First-principles data

| Formula | Space group | System | Method | Remark | Result | measured |
|---|---|---|---|---|---|---|
| GaIn₂P₃ | I4̄m2 | under 4 GPa | PBEsol on HSE06 bands + SOC | - | spherically averaged electron mobility μn (300 K) 2473 cm²/Vs; electron mobility (⊥ c, 300 K) 2610 cm²/Vs; c-axis electron mobility μn (300 K) 2197 cm²/Vs; isotropically averaged hole mobility (T = 300 K) 307.3 cm²/Vs; basal-plane hole mobility at 300 K 321.0 cm²/Vs; mobility of holes in the c direction at 300 K 279.8 cm²/Vs | - |
| In3GaAs4 | Pmm2 | - | HSE | - | calculated band gap 0.50 eV | In0.75Ga0.25As (alloy, F-43m): band gap = 0.57 eV (12 K, band-to-band photoluminescence peak) |
| Ta3NbCo4Ge4 | P-43m | +1% uniaxial strain along [110] | MACE-MPA-0+D3(BJ) (machine-learned potential) | without LO-TO splitting | highest Γ-point phonon frequency 259 1/cm | - |
| Ga₄Fe₄SiGe | C2/m | - | GGA-PBEsol | not the ground state | cell volume per atom 13.4 A^3/atom | - |
| WRbCs₂Br₆ | Fm3̄m | - | GGA-PBEsol | - | ΔHf -1.21 eV atom⁻¹ | - |
| Na2YBiTe4 | P2/m | - | PET-OMAD-S+D3(BJ) (machine-learned potential) | - | cell volume per atom 29.4 A^3/atom | - |
| SnCaK₄Se₂Te₂ | Pm | with the lattice vectors of K₄SnPbSe₂Te₂ | PBEsol+D3(BJ) | - | calculated direct band gap 1.220 eV | - |
| Sc₂Li₂STe₃ | C2 | - | optB88-vdW | - | calculated direct band gap 1.982 eV | - |
| La3RuBi | R3m | - | PBEsol+DMFT | - | maximum dynamically screened moment of a d shell in the paramagnetic state 0.000 Bohr magnetons; max. instantaneous d moment 1.431 Bohr magnetons; quasiparticle mass enhancement 1.012 | - |
| Zr₃Mg₂O₈ | C2/m | - | GGA-PBEsol | doubtful | direction-averaged hole mass mh (harmonic mean) 1.813 m_0 | - |
| AgKF₂ | R3̄m | - | r²SCAN | - | ΔHf -1.99 eV atom⁻¹ | - |
| Ti₂CSi MAX phase | - | - | HSE | doubtful | average DOS within approximately ±0.2 eV of the Fermi level 0.278 states/eV per atom | - |